Computed values

copper titanate (No. 2) was studied in HSEsol, where its mean atomic volume equals 10.2 Å^3/atom.
CaSn$_{2}$N$_{2}$ (No. 166) was studied in HSE06+D3, where its mean atomic volume equals 17.0 Å^3/atom.
LiMgTi$_{2}$TaC$_{2}$O$_{3}$ (No. 160) (spin-orbit: if heavy) was studied in the bands' velocities (r²SCAN, with PBEsol's spin-orbit correction), where its plasma frequency (r2SCAN, with any SOC correction) equals 3.73 eV.
Within r2SCAN, MgTiSb2O8 (Immm) is found to have a total magnetic moment per atom of 0.00 μB per atom.
hexagonal molybdenum ditelluride was studied in phonons at Γ and the response to a field (r²SCAN+rVV10), where its ε$_{static}$ as supplied to AMSET equals 16.6 and its effective polar optical phonon energy ħω_po equals 32 meV.
Within r²SCAN+rVV10, ordered Mg$_{0.5}$Cd$_{0.375}$Zn$_{0.125}$Te (No. 81) is found to have a total magnetic moment per atom of 0.00 μB per atom.
Within vdW-DF-cx, K$_{2}$PdPoSe (No. 44) is found to have a density ρ of 5.17 g/cm^3 and an E$_{compound}$ − E$_{competing}$ phases of 35 meV atom⁻¹.
Within r2SCAN, calcium metagermanate perovskite (No. 62) is found to have a mean atomic volume of 10.4 Å^3/atom. Experiment gives it a volume of 10.32 Å³/atom (diffraction).
Within Boltzmann equation in r²SCAN+U, K$_{3}$MoO$_{4}$ (No. 14) (temperature: 300) (remark: without scattering by spins) is found to have an average lattice thermal conductivity at 300 K (r2SCAN+U) of 0.81 W/mK, a r2SCAN+U BTE phonon thermal conductivity κ$_{ph}$ in the direction of poorest heat conduction at 300 K of 0.65 W/mK and a κ$_{lat}$ anisotropy ratio (max/min) at 300 K from BTE calculations using r2SCAN with a Hubbard U correction of 1.47.
Rb4BeP2 (R-3m) was studied in r²SCAN+rVV10, where its calculated lowest direct bandgap equals 1.45 eV.
Lu2In2Te3Se (R3m) was studied in r2SCAN, where its E$_{f}$ equals -1.15 eV per atom.
Within r²SCANh, ordered SrMg$_{0.75}$Zn$_{1.25}$N$_{2}$ (No. 156) is found to have a mean atomic volume of 13.6 Å^3/atom.
Na$_{2}$SrN$_{6}$ (No. 71) was studied in r2SCAN (remark: the magnetic order is undecided), where its max. atomic moment equals 0.12 μ_B, its saturation magnetic polarisation J$_{s}$ equals 0.07 T and its magnitude of the spin polarization at the Fermi level equals 11 %.
La$_{2}$CuThO$_{6}$ (No. 123) (temperature: 300) was studied in Boltzmann equation in r²SCAN, where its mode-averaged phonon linewidth normalized by frequency at 300 K with the r2SCAN meta-GGA equals 2.5 % and its wave-like tunneling fraction of the lattice thermal conductivity at 300 K from the Boltzmann transport equation with r2SCAN equals 5.16 %.
Within r2SCAN, SmHgW$_{2}$O$_{8}$ (No. 2) (remark: 4f moments left out) is found to have a total magnetic moment per atom of 0.00 μB per atom.
BaC6Te (R3c) was studied in r2SCAN (remark: without LO-TO splitting), where its highest Γ-point phonon frequency equals 1989 1/cm.
Within r2SCAN, the (01-12) surface of LaAgHf2N4 (P-3m1) is found to have a surface energy of 1.00 J/m2.
CaC (C2/c) was studied in isotropic Eliashberg theory in r²SCAN, where its T$_{c}$ (isotropic Migdal–Eliashberg) equals 0.0 K.
spinel Cu$_{2}$GeO$_{4}$ was studied in r²SCAN+U, where its phonon mean free path at 50% cumulative lattice thermal conductivity at 300 K (BTE, r2SCAN+U) equals 69.6 nm and its r2SCAN+U BTE 4ph share of heat-carrying phonon scattering at T = 300 K equals 11.3 %.
Si$_{7}$C$_{8}$P (No. 216) was studied in r2SCAN, where its minimum plasma energy over polarizations equals 4.04 eV, its plasma frequency anisotropy ω$_{p}$,mid/ω$_{p}$,max along the principal axes equals 1, its solar absorptance of a flat surface equals 62 %, its luminous transmittance in daylight (10 nm film) equals 87 %, its plasmonic quality factor −ε$_{1}$/ε$_{2}$ at 633 nm equals 0.00 and its reflectance at 633 nm equals 13 %.
Within r²SCAN, of the electrons alone, at long wavelengths, rucklidgeite (PbBi2Te4) (R-3m) is found to have a birefringence of 0.648 and a refr. index of 4.963.
NaTi$_{2}$Cl$_{9}$ (No. 176) was studied in r²SCAN+U+rVV10, where its total magnetic moment per atom equals 0.00 μB per atom.
Y$_{3}$RhO (No. 140) was studied in r2SCAN, where its E$_{f}$ equals -1.57 eV per atom.
Within r²SCAN+D4, Pt$_{2}$Ag$_{5}$H$_{4}$ (No. 65) is found to have a density ρ of 11.26 g/cm^3, an E$_{compound}$ − E$_{competing}$ phases of 41 meV atom⁻¹ and a Fermi-level density of states of 0.16 per eV per atom.